First-principles data

With MACE-MPA-0 (machine-learned potential), we obtain for Sc3LuO6 [No. 146] a volume of 12.3 A^3/atom.
Calculations on yttrium orthoaluminate [No. 9] with GW (G₀W₀@PBE) yield a calculated direct gap Eg,dir of 5.546 eV.
With DFT-PBEsol, we obtain for ZrNbSi2O8 [No. 119] (+3.6% [001] uniaxial strain) a volume of 10.9 A^3/atom.
With MACE-MPA-0+D3(BJ) (machine-learned potential), we obtain for ZnScInO4 [No. 160] a lowest zone-center optical phonon frequency (negative if imaginary) of 76.86 cm⁻¹.
With PET-OMat-S (machine-learned potential), we obtain for Rb3NaMg4F12 [Im-3m] (+1.5% biaxial strain in the (111) plane) a strain energy Es of 2.536 meV atom⁻¹ and a mean in-plane normal stress in the tension-positive convention of 1.948 GPa.
Calculations on Zn2HfPbO6 [R3] with optB86b-vdW yield an effective mass of electrons of 0.27 m0.
Experiment gives TiO2 (Pbca) a volume of 10.72 Å³/atom (diffraction). Calculations on brookite (titanium dioxide) with PET-OMat-S (machine-learned potential) yield a volume of 11.0 A^3/atom.
With DFT-PBE, we obtain for ordered Sn0.5Ge0.25Si0.25O2 [No. 82] (remark: doubtful: it includes the strain energy of another functional's geometry) an E_form of -1.73 eV/atom.
With DFT-PBEsol, we obtain for V2WNbO8 [No. 35] (+1.2% equibiaxial strain in (100)) a unit-cell edge length a of 6.584 Å, a unit cell dimension b of 6.770 Å, a unit cell dimension c of 5.786 Å, a theoretical density of 6.524 g/cm³, a ⟨dNN⟩ of 1.942 Å and a shortest V nearest-neighbour distance of 1.907 Å.
With SCAN, we obtain for K3Cl2Br [No. 164] (under biaxial strain of +2% in the (0001) plane, other dimensions fixed) a hole conductivity effective mass (directional harmonic mean) of 1.512 m0.
With GFN1-xTB (tight binding), we obtain for hcp copper [No. 194] (pressure: 3 GPa) (remark: without LO-TO splitting) a top zone-centre optical mode of 167 cm⁻¹.
Calculations on Ga2InLuO6 [No. 146] (-1.6% equibiaxial strain in (0001)) with PET-MAD-S 1.6 (machine-learned potential) yield a strain energy Es of 7.079 meV atom⁻¹ and a mean in-plane normal stress in the tension-positive convention of -6.382 GPa.
Calculations on BiHgCaF [No. 129] (at the lattice parameters of CaCdBiF) with optB88-vdW yield a D(E) averaged from about 0.2 eV below to about 0.2 eV above EF of 0.125 states/eV per atom.
With PET-MAD-S 1.6 (machine-learned potential), we obtain for Mo2WC3 [No. 187] (+2% [1-100] uniaxial strain) a volume of 10.6 A^3/atom.
With PBE+D3(BJ), we obtain for ordered W0.5Mo0.5Se2 [No. 6] a volume of 20.2 A^3/atom.
With PET-MAD-S 1.6 (machine-learned potential), we obtain for ordered Hf0.25Ti0.75Si2 [No. 21] (under biaxial strain of -3.6% in the (001) plane, other dimensions fixed) a strain energy Es of 52.12 meV atom⁻¹ and a mean in-plane normal stress in the tension-positive convention of -17.84 GPa.